DFT results

DFT (LDA) predicts that a neutral Ge-on-Si antisite (GeSi) in ordered Ge₀.₅Si₀.₅O₂ [Pc] (24-atom supercell) has a computed largest energy gap near the Fermi level of 4.202 eV and a computed highest occupied to lowest unoccupied eigenvalue gap of 4.202 eV.

DFT (PBE) predicts that PbMgSSe [Cm] ((11-20) biaxial strain, ε∥ = -1.6%) has a computed largest energy gap near the Fermi level of 0.754 eV and a computed highest occupied to lowest unoccupied eigenvalue gap of 0.754 eV.

Measurements on Al2GaN3 (alloy, P63mc) find a band gap of 4.87 eV (film, optical transmittance and reflectance). DFT (PBEsol) predicts that a Ge dopant on an Al site (GeAl) (site 2 of 4) in Al₂GaN₃ [Cm] (1 in every 8 substituted) has a computed largest energy gap near the Fermi level of 2.489 eV and a computed highest occupied to lowest unoccupied eigenvalue gap of 0.000 eV.

Measurements on undoped NaRhO2 (R-3m) find a band gap of 1.8 eV (298 K, UV-vis diffuse reflectance). HSE06@PBE predicts that Mg substituting for Na in O3-NaRhO2 [R-3m] (under -3% of biaxial strain in the (0001) plane, 25% Mg) has a computed largest energy gap near the Fermi level of 2.280 eV, a computed highest occupied to lowest unoccupied eigenvalue gap of 2.280 eV, a total magnetization of the cell of 1 Bohr magnetons and a largest atomic spin magnetic moment of 0.759 Bohr magnetons.

HSE06@PBE gives Ga₃InSe₂S₂ [P3m1] a computed largest energy gap near the Fermi level of 1.426 eV and a computed highest occupied to lowest unoccupied eigenvalue gap of 1.426 eV.

mBJ predicts that a Sb dopant on a Zr site (SbZr) (site 2 of 2) in Zr₃SiO₈ [Cmmm] (1 in every 6 substituted) has a computed largest energy gap near the Fermi level of 1.931 eV and a computed highest occupied to lowest unoccupied eigenvalue gap of 0.000 eV.

hybrid DFT (HSE06) predicts that a neutral Ga vacancy in Ga2Al2SbPAs2 [Fmm2] (32-atom cell) (remark: doubtful) has a computed largest energy gap near the Fermi level of 1.106 eV, a total magnetization of the cell of 0.252 Bohr magnetons and a largest atomic spin magnetic moment of 0.060 Bohr magnetons.

r2SCAN+D3(BJ) gives a neutral Ge vacancy (VGe) in GeSi₂N₄ [Imma] (56-atom supercell) a computed largest energy gap near the Fermi level of 1.430 eV.

Experimentally, ZnO (P63mc) has a band gap of 3.37 eV (powder, 10 K, photoluminescence). HSE06@PBE gives rock-salt ZnO [Fm-3m] a computed largest energy gap near the Fermi level of 2.467 eV and a computed highest occupied to lowest unoccupied eigenvalue gap of 2.467 eV.

DFT (LDA) predicts that Mg₂GeSiN₄ [Pc] has a computed largest energy gap near the Fermi level of 3.649 eV and a computed highest occupied to lowest unoccupied eigenvalue gap of 3.649 eV.

DFT (PBE) gives a Sn dopant on an In site (SnIn) (site 3 of 3) in In₃BiO₆ [R3] (1 in every 9 substituted) a computed largest energy gap near the Fermi level of 1.402 eV and a computed highest occupied to lowest unoccupied eigenvalue gap of 0.000 eV.

HSE06@PBE predicts that a Zn dopant on a Cd site (ZnCd) in ordered Cd₀.₅Hg₀.₅S [P-4m2] (1 in every 8 substituted) has a computed largest energy gap near the Fermi level of 1.171 eV and a computed highest occupied to lowest unoccupied eigenvalue gap of 1.171 eV.

HSE06@PBE predicts that HfZr3O8 [I-42m] has a computed largest energy gap near the Fermi level of 6.179 eV and a computed highest occupied to lowest unoccupied eigenvalue gap of 6.179 eV.

DFT (PBEsol) gives Sb substituting for Si (site 1 of 2) in LaSi2TaO8 [I-4m2] (16.7% Sb) a computed largest energy gap near the Fermi level of 0.588 eV and a computed highest occupied to lowest unoccupied eigenvalue gap of 0.000 eV.

In experiments on Cu2O (phase not stated), the band gap is 2.17 eV (single crystal, 4 to 77 K, series limit from empirical fit to n = 2 to 7 lines, at a temperature between 4 and 77 K, exciton absorption series limit). PBE+U predicts that Cu₂O [R-3m] (remark: doubtful: it relaxed to a cell whose proportions differ from the given one's by over 8%) has a computed largest energy gap near the Fermi level of 1.177 eV and a computed highest occupied to lowest unoccupied eigenvalue gap of 1.177 eV.

As measured, CsSb2S4 (P-1) has an optical gap of 2.05 eV (at an unstated temperature). PBE0 gives CsSb₂S₄ [P-1] a computed largest energy gap near the Fermi level of 3.021 eV and a computed highest occupied to lowest unoccupied eigenvalue gap of 3.021 eV.

In the lab, AlAs (F-43m) shows a band gap of 2.15 eV (zincblende, 300 K, indirect). PBE0 gives zinc-blende AlAs [F-43m] a computed largest energy gap near the Fermi level of 3.216 eV and a computed highest occupied to lowest unoccupied eigenvalue gap of 3.216 eV.

LDA+U gives CuLiO [Cmme] a computed largest energy gap near the Fermi level of 1.425 eV and a computed highest occupied to lowest unoccupied eigenvalue gap of 1.425 eV.

HSE06@PBE gives a neutral Ca vacancy (VCa) in Ca₂NF [R-3m] (28-atom supercell) a computed largest energy gap near the Fermi level of 1.839 eV, a computed highest occupied to lowest unoccupied eigenvalue gap of 1.018 eV, a total magnetization of the cell of 2 Bohr magnetons and a largest atomic spin magnetic moment of 0.175 Bohr magnetons.

hybrid DFT (HSE06) predicts that an atomically thin sheet of Sc₃BiSe₂Te₃S has a computed largest energy gap near the Fermi level of 1.594 eV and a computed highest occupied to lowest unoccupied eigenvalue gap of 1.594 eV.

DFT (PBEsol) gives Al₃InZn₂O₈ [Cm] a computed largest energy gap near the Fermi level of 2.016 eV and a computed highest occupied to lowest unoccupied eigenvalue gap of 2.016 eV.

r2SCAN+D3(BJ) gives a Sn dopant on a Ga site (SnGa) (site 2 of 2) in GaIn₂Se₃ [P1] (1 in every 6 substituted) a computed largest energy gap near the Fermi level of 0.614 eV and a computed highest occupied to lowest unoccupied eigenvalue gap of 0.000 eV.

DFT (LDA) predicts that thenardite (Na2SO4) [Fddd] has a computed largest energy gap near the Fermi level of 5.226 eV and a computed highest occupied to lowest unoccupied eigenvalue gap of 5.226 eV.

As measured, BP (phase not stated) has a band gap of 2.1 eV (indirect, approximate). DFT (LDA) predicts that wurtzite BP [P6₃mc] has a computed largest energy gap near the Fermi level of 0.950 eV and a computed highest occupied to lowest unoccupied eigenvalue gap of 0.950 eV.

DFT (LDA) gives a neutral Al-on-Sc antisite in Sc2AlN3 [Immm] (30-atom cell) a computed largest energy gap near the Fermi level of 0.579 eV and a computed highest occupied to lowest unoccupied eigenvalue gap of 0.579 eV.

HSE06@PBE predicts that WMoSe2Te2 [P3m1] has a computed largest energy gap near the Fermi level of 1.136 eV and a computed highest occupied to lowest unoccupied eigenvalue gap of 1.136 eV.

When Mg0.5Zn0.5O (alloy) is measured, the band gap is 4.5 eV (film). DFT (PBE) gives ordered Mg₀.₅Zn₀.₅O [Pmc2₁] a computed largest energy gap near the Fermi level of 2.028 eV and a computed highest occupied to lowest unoccupied eigenvalue gap of 2.028 eV.

PW91 predicts that Hf₂Li₆O₇ [C2/c] has a computed largest energy gap near the Fermi level of 4.478 eV and a computed highest occupied to lowest unoccupied eigenvalue gap of 4.478 eV.

Experimentally, undoped MgTe (β, wurtzite, P63mc) has a band gap of 3.49 eV (direct). HSE06@PBE predicts that a neutral Te vacancy (VTe) in wurtzite MgTe [P6₃mc] (36-atom supercell) has a computed largest energy gap near the Fermi level of 2.074 eV and a computed highest occupied to lowest unoccupied eigenvalue gap of 2.074 eV.

r2SCAN0 predicts that ordered In₀.₂₅Ga₀.₇₅S [P3m1] has a computed largest energy gap near the Fermi level of 3.008 eV and a computed highest occupied to lowest unoccupied eigenvalue gap of 3.008 eV.

DFT (PBEsol) predicts that a Zr dopant on an Y site (ZrY) (site 3 of 3) in GaAl₂In₂Y₃N₈ [Cm] (1 in every 6 substituted) has a computed largest energy gap near the Fermi level of 1.037 eV and a computed highest occupied to lowest unoccupied eigenvalue gap of 0.000 eV.

In experiments on undoped Si3N4 (amorphous), the band gap is 5.0 eV (298 K). DFT (PBE) gives a C dopant on a N site (CN) in willemite-II Si₃N₄ (1 in every 16 substituted) a computed largest energy gap near the Fermi level of 2.394 eV and a computed highest occupied to lowest unoccupied eigenvalue gap of 0.878 eV.